| formula | symmetry | functional | result | experiment |
|---|---|---|---|---|
| Eu2SiO4 | P21/c | r²SCAN, at 300 K with vibrations | V(300 K) from r2SCAN with phonon contributions 14.01 Å^3/atom | Eu2SiO4 (Pnma): volume 14.10 Å³/atom (diffraction) |
| GePrRu | P4/nmm | PBEsol, harmonic | PBEsol average force constant of germanium 158 N/m | - |
| Al3Pd5 | Pbam | r²SCAN, from the Fermi surface | ⟨ω_p⟩ 3.84 eV | - |
| wurtzite BrLi | - | HSE06 hybrid DFT | calculated electronic band gap 6.22 eV | BrLi (Fm-3m): band gap 7.9 eV |
| cubic perovskite BaO3Pa | - | r2SCAN meta-GGA | calculated electronic band gap 0.29 eV | - |
| Al3Ca2Zn | R-3m | r2SCAN meta-GGA | solar-weighted absorptance of a planar surface 31 %; −ε′/ε″ (250 nm) 0.97; reflectance R at λ = 250 nm 62 %; visible light transmission (VLT) at 10 nm film thickness 31 % | - |
| Mg2Pd5CdBi2 | R3m | a learned potential, at 300 K with vibrations, on a structure that the potential relaxed and DFT didn't | finite-temperature volume V at room temperature (MLIP, vibrations included) 17.73 Å^3/atom | - |
| ITeZr | Pmmn | r²SCAN+rVV10 | calculated isolated monolayer bandgap 0.00 eV | - |
| Br6Li2Pd | P-31m | rev-vdW-DF2 | net magnetization 0.00 Bohr magnetons per atom | - |
| S3Ta | P-1 | HSE06 hybrid DFT | calculated E_g (direct) 1.21 eV; calculated energy gap including spin-orbit interaction 0.91 eV | S3Ta (orthorhombic, C2221): band gap 0.14 eV (Peierls gap 2Δ of the charge-density-wave state); S3Ta (phase not stated): optical gap 0.16 eV (charge density wave state, full gap 2Delta, optical conductivity) |
| Cl6Rb2Se | Fm-3m | the Bethe-Salpeter equation (on r²SCAN's bands, from G0W0's gap) | calculated energy of the lowest optically active exciton (with E_g from G0W0) 3.73 eV | - |
| BiHLi2O3 | Pm | r²SCAN+D4 | conduction-band effective mass 0.36 m_e | - |